DFT results

At the DFT (r2SCAN) level, Ag$_4$CoNi$_3$O$_8$ in #12 shows a net magnetic moment of 0.1 μB/atom.
At the r2SCAN+rVV10 level, VMoTe$_4$ in #187 (at the lattice parameters of WMoTe$_4$) shows a largest spin moment on one atom of 1.195 μB.
At the AM05 level, W$_5$Mo$_3$ in #3 shows a volume of 16 Å³/atom.
According to DFT (PBE), Cd$_2$Zn$_2$S$_3$Se in #156 has a theoretical band gap of 1.1 eV.
According to DFT (r2SCAN), Pb$_3$V$_4$O$_{13}$ in #160 has a largest spin moment on one atom of 0.000 μB.
According to GLLB-SC, CdZn3O4 in Cm (+2% uniaxial strain along [100], other dimensions held) has a mean electron effective mass of 0.19 m_e.
At the PBE+U level, Zn$_2$V$_2$Ta$_2$O$_9$ in #165 shows a net magnetic moment of 0.0 μB/atom.
At the MACE-MPA-0 (machine-learned potential) level, SnPbGe$_2$ in #25 shows a lowest optical phonon at the zone centre (negative if imaginary) of 28.86 cm⁻¹.
At the DFT (r2SCAN) level, Zn3S2Te in I-4m2 (-1.5% biaxial strain in the (001) plane) shows a lowest optical phonon at the zone centre (negative if imaginary) of 62.03 cm⁻¹.
According to DFT (r2SCAN), CdZnHf$_4$O$_{10}$ in #38 has a density of 7.935 g/cm³, a mean distance to the nearest neighbour of 2.020 Å, a lattice constant a of 10.72 Å, a lattice constant b of 3.938 Å, a lattice constant c of 10.42 Å and a mean distance from the Hf site to its 6 nearest neighbours of 2.087 Å.
Experiment gives MgZn2O3 (alloy, P63mc) a band gap of 3.99 eV (film, optical transmission). According to HSE06@PBE, MgZn$_2$O$_3$ in #156 (biaxially strained by -3% in the (0001) plane, cell otherwise fixed) has a theoretical smallest direct gap of 3.232 eV.
According to DFT (PBEsol), Ba$_2$La$_2$CuO$_6$ in #139 has a formation energy of -2.6 eV/atom.
According to CHGNet 0.3.0 (machine-learned potential), FeSi-type RuSi in P213 (-0.75% biaxial strain in the (001) plane) has a lowest optical phonon at the zone centre (negative if imaginary) of 41.71 cm⁻¹.
According to DFT (LDA), L12 Pt$_3$In has a lowest optical phonon at the zone centre (negative if imaginary) of 104.5 cm⁻¹.
According to PET-OMat-S (machine-learned potential), Fe$_2$CoPd in #160 has a lowest optical phonon at the zone centre (negative if imaginary) of 43.90 cm⁻¹.
According to DFT (PBE), NaSrIn3P4 in P-43m (+2% biaxial strain in the (001) plane) has an energy relative to the unstrained cell of 4.517 meV/atom and a mean in-plane stress, positive in tension of 1.276 GPa.
At the DFT (PBE) level, Pt2Ni2GeSi3 in Pm shows a formation energy of -0.5 eV/atom.
According to DFT (PBEsol), HfSiS in P4/nmm (-1% biaxial strain in the (001) plane) has a lowest optical phonon at the zone centre (negative if imaginary) of 95.01 cm⁻¹.
At the DFT (PBEsol) level, MoGeHf in I4mm shows a volume of 17 Å³/atom.
At the PBE+D3(BJ) level, CuInBr$_4$ in #12 shows a mean electron effective mass of 0.39 m_e.
According to PET-MAD-S 1.6 (machine-learned potential), Ba$_2$H$_3$NO$_6$ in #189 (under uniaxial strain of -1% in the [0001] direction) has an energy relative to the unstrained cell of 0.338 meV/atom and a uniaxial stress, positive in tension of -0.821 GPa.
When Mg (hcp, P63/mmc) is measured, the bulk modulus is 35 GPa (298 K). According to DFT (PBEsol), dhcp elemental magnesium in #194 (initially P63/mmc) has a bulk modulus of 37 GPa.
At the SevenNet-l3i5 (machine-learned potential) level, MnFeTi$_2$O$_6$ in #146 (remark: without LO-TO splitting) shows a highest zone-center phonon frequency of 714 cm-1.
As measured, CdSiO3 (P21/c) at ambient pressure has a density of 5100 kg/m³, or 5.1 g/cm³. According to DFT (r2SCAN), CdSiO3 in Pmn21 (at 2 GPa) has a lattice constant a of 2.984 Å, a lattice constant b of 3.858 Å, a lattice constant c of 10.46 Å, a density of 5.199 g/cm³, a mean distance to the nearest neighbour of 1.720 Å and a mean distance from the Cd site to its 3 nearest neighbours of 2.124 Å.
Experiment gives Co (Fm-3m) a Young's modulus of 199.7 GPa (β (fcc), 298 K), a C11 of 225 GPa (298 K), a C12 of 160 GPa (298 K) and a C44 of 92 GPa (298 K). Experiment gives Co (P63/mmc) a shear modulus of 75 GPa. At the EAM (force field) level, fcc cobalt metal shows a shear modulus (Hill average) of 59.92 GPa, a Young's modulus (Hill average) of 161.4 GPa, an elastic constant C11 of 213.5 GPa, an elastic constant C12 of 157.4 GPa and an elastic constant C44 of 99.07 GPa.
According to SevenNet-0 (machine-learned potential), Fe$_2$Co$_3$Ag$_3$ in #99 (under uniaxial strain of +1.2% in the [100] direction) has a volume of 14 Å³/atom.
According to PET-MAD-S 1.6 (machine-learned potential), Ba$_2$TiSnO$_6$ in #123 (under uniaxial strain of +2.4% in the [001] direction) has a volume of 14 Å³/atom.
According to PBE+U+D3(BJ)-ATM, ZnSn3O4 in I4mm (-2% uniaxial strain along [001]) has a hole mass (harmonic mean over directions) of 1.227 m_e, an energy relative to the unstrained cell of 0.712 meV/atom and a uniaxial stress, positive in tension of -0.694 GPa.
According to HSE06@PBE, Na$_3$Cl$_2$Br in #139 ((110) plane strained biaxially by +2%) has a theoretical band gap of 5.8 eV.
According to DFT (PBE), Al$_4$PAs$_3$ in #25 ((001) plane strained biaxially by +0.75%) has a theoretical band gap of 1.4 eV.
According to DFT (PBE), DyPtBi in #216 ((001) plane strained biaxially by +1%) has a volume of 26 Å³/atom.
According to DFT (PBEsol), ScH$_2$F in #123 has an elastic Debye temperature of 514.9 K.